Calculated properties

- ordered ZnInAsSe0.5S0.5 (space group Pm): r2SCAN meta-GGA shortest bond length from Zn to its first coordination sphere 2.419 Å, first-shell Zn bond distance (max.) 2.583 Å
- ScNiGa (space group P-62m): r2SCAN meta-GGA electronic density of states near the Fermi level (within about 0.2 eV) 0.693 states/eV per atom
- Al2B2P3Sb (space group P3m1), lattice fixed to that of Al2B2P3As: DFT (PBEsol) electronic density of states near the Fermi level (within about 0.2 eV) 0.281 states/eV per atom
- half-Heusler LuNiSb (space group F-43m): AM05+U longitudinal wave speed c_L in a polycrystal 4.346 km/s, isotropic aggregate V_S 2.523 km/s, θ_D from the mean sound velocity 311.2 K; vs measured: longitudinal speed of sound = 4.5 km/s (polycrystal, 295 K, ultrasonic pulse measurement), transverse speed of sound = 2.585 km/s (polycrystal, 295 K, ultrasonic pulse measurement)
- La2GeBr2 (space group R-3m), lattice fixed to that of La2SnBr2: optB88-vdW hole conductivity effective mass (directional harmonic mean) 0.693 m_0
- Ag2Al2S2TeSe (space group P1), P1 order with 67% unlike pairs: HSE06 hybrid DFT theoretical energy band gap 2.48 eV
- Mo3ReSe4Te4 (space group Pm), +0.5% axial strain in the [010] direction: rev-vdW-DF2 average volume per atom 22.8 Å3/atom
- C4H12F4O2Se2Sn2 (space group P-1), under 2 GPa: rVV10 (remark: without LO-TO splitting) top zone-centre optical mode 3106 cm^-1